Simulation summary

We ran mBEEF on rutile SnO2 (P42/mnm) (+3.6% uniaxial strain along [001], other dimensions held) and found that its computed band gap is 1.2 eV. As measured, unstrained SnO2 (rutile, P42/mnm) has a band gap of 3.6 eV (single crystal).
We ran MACE-MPA-0 (machine-learned potential) on L12 Ir3Ti (under biaxial strain of -1% in the (111) plane) and found that its wavenumber of the lowest-lying optical phonon at the Brillouin zone centre (negative if imaginary) is 125.7 cm⁻¹.
When Ag2O3 (Fdd2, orthorhombic) (under biaxial strain of -2% in the (100) plane) is calculated with DFT (r2SCAN), the mean atomic volume is 12 Å3/atom. In the lab, unstrained Ag2O3 (Fdd2) shows a volume of 12.36 Å³/atom (diffraction).
When Al4CuAg2Ir (P3m1, trigonal) is calculated with DFT (LDA), the density of states within about 0.2 eV of the Fermi energy is 0.229 states/eV per atom.
When Sr3Zn2P4 (C2/m) is calculated with PET-MAD-S 1.6 (machine-learned potential), the G_Hill is 36.62 GPa, the E_Hill is 90.05 GPa, the ν_VRH is 0.230, the polycrystalline P-wave velocity is 4.994 km/s, the transverse wave speed cT in a polycrystalline solid is 2.959 km/s and the Debye temperature from elastic wave velocities is 343.9 K.
When Ga2AgLiSe4 (I-4, tetragonal) is calculated with DFT (PBEsol), the Debye temperature from elastic wave velocities is 220.7 K.
When Pb3Pt2Se2Te3 (R3m, rhombohedral) is calculated with DFT (PBEsol), the computed band gap is 0.0 eV.
We ran SOGGA on RuTi5 (Cmmm, orthorhombic) and found that its ΔEf is -0.2 eV/atom.
We ran DFT (LDA) on Al3Ag2La (P6/mmm, hexagonal) and found that its mean atomic volume is 19 Å3/atom.
When FeZnSe2 (P-4m2, tetragonal) is calculated with hybrid DFT (HSE06) (remark: not the ground state; doubtful: it includes the strain energy of another functional's geometry), the ΔEf is -0.6 eV/atom.
When BaClBr (Pnma, orthorhombic) is calculated with AM05, the computed band gap is 5.1 eV.
We ran DFT (PBEsol) on TaKP2 (I-42d, tetragonal) and found that its ΔEf is -0.2 eV/atom.
We ran DFT (LDA) on Cd2BaS3 (Immm, orthorhombic) and found that its wavenumber of the lowest-lying optical phonon at the Brillouin zone centre (negative if imaginary) is -121.0 cm⁻¹.
When ordered In0.5Ga0.5Bi (I-42d, tetragonal) is calculated with PET-MAD-S 1.6 (machine-learned potential), the bulk modulus K is 36 GPa.
We ran DFT (r2SCAN) on α-Sn (Fd-3m) (remark: without LO-TO splitting) and found that its top zone-centre optical mode is 189 cm⁻¹. In experiments on Sn (diamond cubic (alpha-Sn), Fd-3m), the highest zone-centre phonon is 198 cm⁻¹ (film, 300 K, Raman spectroscopy).
When Cu3SrBaO5 (Amm2, orthorhombic) (under biaxial strain of -1% in the (001) plane) is calculated with DFT (r2SCAN), the lattice parameter a is 3.630 angstrom, the unit cell dimension b is 3.919 angstrom, the unit cell dimension c is 19.57 angstrom, the density ρ is 5.913 g/cm^3, the ⟨dNN⟩ is 2.055 angstrom and the smallest first-neighbour distance of oxygen is 1.864 angstrom.
When ZrGe2N4 (R3m, rhombohedral) is calculated with DFT (r2SCAN), the mean atomic volume is 11 Å3/atom.
We ran revTPSS on OsNbAs (F-43m, cubic) (remark: doubtful: the gap is so narrow that the bands may be inverted) and found that its effective mass of electrons is 0.28 m₀.
We ran DFT (r2SCAN) on Sc2AlF9 (P-3m1) and found that its mean atomic volume is 15 Å3/atom.
We ran DFT (r2SCAN) on Pt2YLa (Amm2, orthorhombic) (remark: without LO-TO splitting) and found that its top zone-centre optical mode is 150 cm⁻¹.
We ran hybrid DFT (HSE06) on B2PSb (R3m, rhombohedral) (+2% [11-20] uniaxial strain) and found that its computed smallest direct gap is 1.515 eV.
We ran DFT (r2SCAN) on Co3Ru3MoTi (P-4m2, tetragonal) and found that its ΔEf is 0.0 eV/atom.
When MoPbO2 (C2/m) is calculated with LDA+SOC, the density of states within about 0.4 eV of the Fermi energy is 0.624 states/eV per atom, the largest local spin magnetic moment μ_spin is 1.664 μ_B and the largest single-atom μ_orb (magnitude) is 0.056 μ_B.
When Cu3Zr2Si (R-3m, rhombohedral) is calculated with PET-OMat-S (machine-learned potential), the bulk modulus K is 126 GPa.